{"compound": "InGaAlSb3", "space_group": "Cm", "system": "neutral Sb self-interstitial (Sb_{i}), 36-atom host supercell, chemical potentials taken from the elemental phases", "method": "DFT (LDA)", "remark": "doubtful: it includes the strain energy of another functional's geometry", "defect formation energy [eV]": 2.6}
{"compound": "ZrAlB4", "space_group": "Pmmm", "system": "Hf substituting for Zr, under +1% of biaxial strain in the (001) plane ({10-10} on the underlying hexagonal axes), 1 in 4", "method": "DFT-PBE", "lattice constant a [Å]": 3.143, "lattice constant b [Å]": 3.458, "lattice constant c [Å]": 5.290, "mean distance from the doped site to its 12 nearest neighbours [Å]": 2.492, "change in volume per atom [%]": -0.169}
{"compound": "Cr3S4(001) slab", "space_group": "C2/m", "system": "film thickness 5.2 Å", "method": "DFT-PBEsol", "remark": "not the ground state", "work function [eV]": 5.4}
{"compound": "face-centered cubic Co", "method": "DFT-PBEsol", "density of states within about 0.2 eV of the Fermi level [states/eV per atom]": 1.210, "mean Fermi velocity [10⁵ m/s]": 3.639, "spin polarisation near the Fermi level [%]": -74.21, "largest spin moment on one atom [μB]": 1.682, "observed": "Co (cubic close-packed (fcc), nanocrystalline, Fm-3m): ordered moment 1.8 μB (film, 21.6 nm, for Co, 300 K, SQUID magnetometry)"}
{"compound": "CoFe", "system": "slab model of the (110) surface, thickness ≈ 8 Å, Ti substituted for the outermost Fe", "method": "DFT-PBEsol", "mean distance to the nearest neighbour [Å]": 2.386, "height between the outermost atoms [Å]": 6.392, "distance from a replaced site to the nearest atom of the rest of the film [Å]": 2.455}
{"compound": "wurtzite InP(11-20) slab", "system": "film thickness 8.4 Å", "method": "DFT-PBE", "computed smallest direct gap [eV]": 1.435, "observed": "InP (P63mc): band gap 1.42 eV (nanostructure, 300 K, photoluminescence)"}
{"compound": "Al3InN4", "space_group": "P3m1", "method": "PBE+D3(BJ)", "volume [Å³ per atom]": 12}
{"compound": "YHf2Zr", "space_group": "Pmm2", "method": "DFT-PBEsol", "density of states within about 0.4 eV of the Fermi level [states/eV per atom]": 0.966}
{"compound": "fcc Au(001) slab", "system": "film thickness 10.3 Å", "method": "rSCAN", "remark": "doubtful: it includes the strain energy of another functional's geometry", "surface energy [J/m²]": 1.0, "observed": "Au (Fm-3m): mean surface energy 1.4 J/m² (solid-vapor)"}
{"compound": "CrFeTe2(10-10) slab", "space_group": "P-3m1", "system": "film thickness 6.9 Å", "method": "DFT-PBEsol", "density of states within about 0.2 eV of the Fermi level [states/eV per atom]": 0.987, "spin polarisation near the Fermi level [%]": -50.51, "largest spin moment on one atom [μB]": 2.962}
{"compound": "KFe2As2(101) slab", "space_group": "I4/mmm", "system": "film thickness 3.6 Å", "method": "DFT-PBE", "net moment [μB per atom]": 0.9}
{"compound": "TaNb2N3", "space_group": "Amm2", "system": "W replacing Ta (W_{Ta}), doped with 11.1% tungsten", "method": "PW91", "density of states within about 0.4 eV of the Fermi level [states/eV per atom]": 0.086}